compound	space group	case	observed	theory	remark	theoretical VBM–CBM gap [eV]
Y2Se3	P-3m1	+1.5% shear strain between [1-100] and [0001]	-	GW (G₀W₀@PBEsol)	-	1.95
UFe3B2	#191	-	-	M06-SX	-	0.00
Ga4P2AsSb	#156	(0001) biaxial strain, ε = +1.5%	-	HSE06	-	0.21
Sn	Cmcm	-	Sn (α): band gap 0.0 eV (0 K, direct)	LDA	-	0.00
palmierite-type Ba3Nb2O8	R-3m	at 4.5 GPa	-	LDA	-	4.52
WAl8	I4/mmm	-	-	MN12-L	-	0.00
Lu2ScAgO6	P-1	-	-	HSE06	-	2.35
Ag5Li3	#123	(110) biaxial strain, ε = -1%	-	optB88-vdW	-	0.00
AuAlSiSe4	#82	-	-	HSE06	-	2.23
Ta2RhTe6	#12	-	-	r2SCAN+rVV10	-	0.00
Heusler TiRu2Al	Fm-3m	-	-	SOGGA	-	0.00
C26H18N4Ni	#36	under 4.5 GPa pressure	-	DD-RSH-CAM	-	2.46
tetragonal CsPbBr3	-	under uniaxial strain of -3% in the [100] direction, other dimensions fixed	-	HSE06	-	2.42
SOI2	#11	-	-	r2SCAN+D4	-	1.43
NiIn5	I4/mcm	+1.5% biaxial strain in the (001) plane	-	PBEsol	-	0.00
Nb2ReS4Se2	P3m1	-	-	v2-sregTM	-	0.00
C4H24F12N12Zr2	#2	-	-	HSE06	doubtful: this method may have relaxed the cell to another structure than the given one	6.84
D022 Pd3In	-	ε_biax = -3% in the (001) plane, all other strains zero	-	MS2	-	0.00
Mg3Sc2Co2	#12	-	-	PBEsol	-	0.00
β-GaSe	#194	[0001] axis strained uniaxially by +0.5%	unstrained GaSe (P63/mmc): band gap 1.98 eV (295 K, optical absorption)	TASK	-	2.31
SrY2Se4	#10	-	-	r2SCAN	-	1.66
TaTiNbW4Cr	Cm	-	-	HSE06	-	0.00
SnGe2	#20	-	-	HSE06	-	0.46
Hf2VS2Se4	#164	under uniaxial strain of +1.6% in the [0001] direction, other dimensions fixed	-	PBEsol+DMFT	-	0.00